Computed values

Calculations on TiWO$_{4}$ (Cmmm, no. 65) with GGA-PBEsol (remark: doubtful: it includes the strain energy of another functional's geometry) yield an E$_{f}$ of -2.50 eV atom⁻¹.

Calculations on SnO$_{2}$ (P4$_{2}$/mnm, no. 136) (lattice parameters set to TiO$_{2}$ values) with HSE yield a calculated energy band gap of 4.92 eV. Measurements on SnO2 (P42/mnm) find a band gap of 3.5 eV (n-type electrode).

With PET-MAD-S 1.6 (machine-learned potential), we obtain for Ga$_{2}$InN$_{3}$ (Cm, no. 8) (under uniaxial strain of -3% in the [010] direction) a mean atomic volume of 12.5 Å^3/atom.

With r²SCAN, we obtain for wurtzite InP a mean atomic volume of 25.7 Å^3/atom. As measured, InP (F-43m) has a volume of 25.03 Å³/atom (diffraction).

With GGA-PBE, we obtain for PbCsBr$_{2}$I (Amm2, no. 38) (under uniaxial strain of +3% in the [100] direction) a directional harmonic mean hole mass ⟨1/m$_{h}$*⟩⁻¹ of 0.188 mₑ.

Calculations on thortveitite-type Zn$_{2}$P$_{2}$O$_{7}$ with GGA-PBE yield a calculated direct band gap of 4.112 eV.

With GGA-PBE, we obtain for InGaAl2Sb4 (P-4m2) (remark: doubtful: the gap is so narrow that the bands may be inverted) a CBM effective mass of 0.02 mₑ.

With GGA-PBE, we obtain for ordered Ta$_{0.5}$Nb$_{0.5}$Re (P2/m, no. 10) an E$_{f}$ of -0.17 eV atom⁻¹.